First-principles data

crystal; symmetry; system; method; remark; result; lab value
HfSi3C2Ge2; P3m1; -; rVV10; -; formation energy per atom 0.18 eV atom⁻¹; -
monoclinic Ni₂GeSi; P2₁, No. 4; (001)-plane biaxial strain: -2%; DFT (PBEsol); -; "lattice parameter along the a axis 4.494 Å; lattice constant b 4.435 Å; length of lattice vector c 4.755 Å; calculated density 7.645 g/cc; mean nearest-neighbor separation 2.345 Å; minimum first-shell coordination distance d_min of Si 2.320 Å"; -
tetragonal CoAgAl; I4mm, No. 107; -; DFT (PBEsol); -; "orientationally averaged ρλ figure of merit 11.73 10⁻¹⁶ Ω m²; (ρλ)_ab 11.51 10⁻¹⁶ Ω m²; ρλ product along [001] 12.22 10⁻¹⁶ Ω m²; Poisson's ratio from the Hill-averaged bulk and shear moduli 0.311; polycrystalline longitudinal elastic wave velocity vl 5.407 km/s; aggregate shear-wave velocity VS 2.834 km/s"; -
GeBiSb3Te7; P3m1; -; r2SCAN+rVV10; -; formation energy per atom -0.14 eV atom⁻¹; -
tetragonal InYAl₂N₄; P-42m, No. 111; -; DFT (PBEsol); -; "calculated density 4.899 g/cc; mean nearest-neighbor separation 1.997 Å; lattice parameter along the a axis 4.676 Å; length of lattice vector c 4.863 Å; average Y-site bond length (4 nearest neighbors) 2.199 Å"; -
α-quartz SiO₂; -; (0001) in-plane biaxial strain of +3.6%, no out-of-plane cell relaxation; r2SCAN+D4; -; "E(ε) − E(0) 7.219 meV atom⁻¹; mean in-plane stress σ∥ (positive = tensile) 2.759 GPa"; -
TaNbO5; C2/m; +2% uniaxial strain along [010]; DFT (PBE); -; "E(ε) − E(0) 10.57 meV atom⁻¹; uniaxial stress (+ tensile, − compressive) 12.05 GPa"; -
B31 NiSi; -; shear strain of +4.5% between the [100] and [001] directions; DFT (PBE); -; "mean nearest-neighbor separation 2.283 Å; minimum first-shell coordination distance d_min of Ni 2.251 Å; maximum first-shell bond length around nickel 2.719 Å"; -
rhombohedral Sc₃InAlN₅; R3m, No. 160; +2% [1-100] uniaxial strain; DFT-LDA; doubtful; electron effective mass 0.45 m₀; -
WTiS2Se2; P3m1; at 6 GPa; rev-vdW-DF2; -; atomic volume 17.8 Å^3/atom; -
tetragonal Mg₂PdZn; P4/mmm, No. 123; -0.5% [001] uniaxial strain; DFT (PBE); -; "density of electronic states g(E) within roughly 0.2 eV on either side of the Fermi level 0.306 states/eV per atom; E(ε) − E(0) 0.088 meV atom⁻¹; uniaxial stress (+ tensile, − compressive) -0.313 GPa"; -
wurtzite InN; P63mc; +1% biaxial strain in the (10-10) plane; PBE+D3; -; "E(ε) − E(0) 1.854 meV atom⁻¹; mean in-plane stress σ∥ (positive = tensile) 2.095 GPa"; -
ScAlO3; R3c; -; HSE06 hybrid DFT; -; calculated VBM–CBM gap 6.61 eV; -
cubic MgCd₃; Pm-3m, No. 221; -; PET-MAD-S 1.6 (machine-learned potential); -; "polycrystalline longitudinal elastic wave velocity vl 3.070 km/s; aggregate shear-wave velocity VS 1.332 km/s; θD^el 162.0 K"; -
cubic Sr₄Bi₃; I-43d, No. 220; +2.4% [111] uniaxial strain; DFT-LDA; doubtful; density of electronic states g(E) within roughly 0.4 eV on either side of the Fermi level 0.546 states/eV per atom; -
TiNb2N3; P4/mmm; +3.38% shear strain between [110] and [001]; DFT-LDA; -; density of electronic states g(E) within roughly 0.4 eV on either side of the Fermi level 0.463 states/eV per atom; -
rhombohedral CrFeCu₄Ge₂; R-3m, No. 166; -; DFT (PBE); doubtful: it includes the strain energy of another functional's geometry; formation energy per atom 0.21 eV atom⁻¹; -
NiBrI; -; sheet; HSE06 hybrid DFT; doubtful; IP 5.94 eV; -
rhombohedral Pb₃CdS₄; R-3m, No. 166; -; r2SCAN meta-GGA; -; calculated VBM–CBM gap 0.85 eV; -
Zr3TiO8; I-42m; -; r2SCANh; -; calculated Eg (direct) 4.839 eV; -
Ba2ZrTiO6; Amm2; -; DFT (PBE); -; mh* (harmonic average over directions) 1.367 m₀; -
Cu3AsS4; Pmn21; -1% biaxial strain in the (001) plane; DFT (PBE); -; atomic volume 18.6 Å^3/atom; unstrained Cu3AsS4 (Pmn21): volume 18.27 Å³/atom (diffraction)
rhombohedral Sr₂Mn₁₄In₃; R-3, No. 148; -; DFT (PBE); -; largest atomic spin magnetic moment 3.180 μ_B; -
CuPt-ordered InAlP2; R3m; -1.2% biaxial strain in the (0001) plane; PET-MAD-S 1.6 (machine-learned potential); -; "E(ε) − E(0) 3.219 meV atom⁻¹; mean in-plane stress σ∥ (positive = tensile) -1.894 GPa"; -